DFT results

[PBEsol] Rh3Y2Zr in P-3m1: enthalpy of formation = -0.77 eV/atom
[LDA] Br2Cl4Rb2Ru in I4/mmm: enthalpy of formation = -1.38 eV/atom
[WC] Hf3Zn2 in P4/mmm (remark: doubtful: it includes the strain energy of another functional's geometry): enthalpy of formation = -0.16 eV/atom
[MS1] Ge2Se8SiSn in P2: enthalpy of formation = -0.32 eV/atom
[PET-MAD-S 1.6 (machine-learned potential)] Ba4Sr4Si3Ge in P-43m: enthalpy of formation = -0.50 eV/atom
[SG4] Au2Ga2HfLa in P-6m2 (remark: doubtful: it includes the strain energy of another functional's geometry): enthalpy of formation = -0.70 eV/atom
[HSE06] As2CuMg2O8 in P-1: enthalpy of formation = -1.78 eV/atom
[r2SCAN] OSn2Ti6 in Fm-3m: enthalpy of formation = -0.87 eV/atom
[LDA] chalcopyrite As2CdSi in I-42d: enthalpy of formation = -0.10 eV/atom [experiment: formation enthalpy -74.5 kJ/mol]
[SCAN+rVV10] O8SiSn3 in C222 (remark: doubtful: it includes the strain energy of another functional's geometry): enthalpy of formation = -2.02 eV/atom
[r2SCAN] V3Sn5Ge in C2: enthalpy of formation = 0.15 eV/atom
[rVV10] BiSbSe3 in Pmn21: enthalpy of formation = -0.30 eV/atom
[HSE06] Ga3TaV4 in Immm (remark: doubtful: it includes the strain energy of another functional's geometry): enthalpy of formation = -0.27 eV/atom
[HSE06] Cd2HgSeTe2 in P3m1: enthalpy of formation = -0.51 eV/atom
[r2SCAN] F3Ir in R-3c: enthalpy of formation = -1.53 eV/atom [experiment: formation enthalpy -1013 kJ/mol for Ir2F6, or -1.312 eV/atom (0 K)]
[HSE06] Cd2Hg2S5TeZn2 in P1: enthalpy of formation = -0.59 eV/atom
[BEEF-vdW] Ca2Ti2S5O in Fmm2 (remark: doubtful: it includes the strain energy of another functional's geometry): enthalpy of formation = -1.79 eV/atom
[r2SCAN+SOC] Nb2Sb2Ti3Zr in I4mm: enthalpy of formation = -0.39 eV/atom
[GAM] InSbSe in Pm, 2D form, layer count 1 (remark: doubtful: it includes the strain energy of another functional's geometry): enthalpy of formation = -0.21 eV/atom
[r2SCAN] In4Al4As5PSb2 in P1: enthalpy of formation = -0.42 eV/atom
[r2SCAN] BTiZr in Cm: enthalpy of formation = -0.47 eV/atom
[PET-OMat-S (machine-learned potential)] Pd2AgGa in P4/mmm: enthalpy of formation = -0.44 eV/atom
[vdW-DF3-opt1] Ag2Se4W in I-42m (remark: doubtful: it includes the strain energy of another functional's geometry): enthalpy of formation = -0.16 eV/atom
[r2SCAN] RhZn4Zr5 in P4/mmm: enthalpy of formation = -0.42 eV/atom